DFT results

## MgZrIn in P4/nmm
hybrid DFT (HSE06) results
lowest optical-branch frequency at the BZ center (negative for an imaginary mode): 50.60 cm^-1

## LiAuAl2Se4 in I-42m
BLYP results
lowest optical-branch frequency at the BZ center (negative for an imaginary mode): 24.60 cm^-1

## PtCu15 in P-6m2
EAM (force field) results
lowest optical-branch frequency at the BZ center (negative for an imaginary mode): 59.14 cm^-1

## Ba6Bi3O2 in I4/mmm
MACE-MPA-0 (machine-learned potential) results
lowest optical-branch frequency at the BZ center (negative for an imaginary mode): -50.08 cm^-1

## Pb3CaO4 in Cmmm
DFT (PBEsol) results
remark: doubtful: two programs disagree under PBEsol
lowest optical-branch frequency at the BZ center (negative for an imaginary mode): -116.2 cm^-1

## Ga4AlN2As3 in R3m
SevenNet-l3i5 (machine-learned potential) results
lowest optical-branch frequency at the BZ center (negative for an imaginary mode): 40.43 cm^-1

## Cr4WC4N in R-3m
SevenNet-0 (machine-learned potential) results
lowest optical-branch frequency at the BZ center (negative for an imaginary mode): -234.8 cm^-1

## WPd8 in I4/mmm
MACE-MPA-0 (machine-learned potential) results
lowest optical-branch frequency at the BZ center (negative for an imaginary mode): 83.18 cm^-1

## Pb3V2O7 in I4/mmm
PET-OMat-S (machine-learned potential) results
lowest optical-branch frequency at the BZ center (negative for an imaginary mode): -51.88 cm^-1

## BaCo3Cu2 in P6/mmm
DFT (PBEsol) results
lowest optical-branch frequency at the BZ center (negative for an imaginary mode): 77.47 cm^-1

## AgInSe2 (silver indium selenide) in P42/m
AM05 results
lowest optical-branch frequency at the BZ center (negative for an imaginary mode): 40.85 cm^-1

## Ru6CoSi7 in P4/mmm
DFT (PBEsol) results
lowest optical-branch frequency at the BZ center (negative for an imaginary mode): 51.49 cm^-1

## NbMo in Pm-3m, -3% uniaxial strain along [110]
DFT (PBEsol) results
lowest optical-branch frequency at the BZ center (negative for an imaginary mode): 253.2 cm^-1

## C16H20S2 in P-1
r²SCAN+D3(BJ) results
lowest optical-branch frequency at the BZ center (negative for an imaginary mode): 48.49 cm^-1

## VFeCoPt in Pmmm
DFT (r2SCAN) results
remark: doubtful
lowest optical-branch frequency at the BZ center (negative for an imaginary mode): 130.6 cm^-1

## Na2CrO4 (sodium chromate) in R-3, +0.5% biaxial strain in the (0001) plane
DFT (PBEsol) results
lowest optical-branch frequency at the BZ center (negative for an imaginary mode): 22.78 cm^-1
mean electronic dielectric constant ε∞: 2.633
orientationally averaged refractive index in the long-wavelength limit: 1.623
birefringence n∥ − n⊥ relative to the optic axis: 0.002
lab value: unstrained Na2CrO4 (Cmcm): refractive index 1.765 (powder, at 589 nm, least principal value, grain immersion in white light)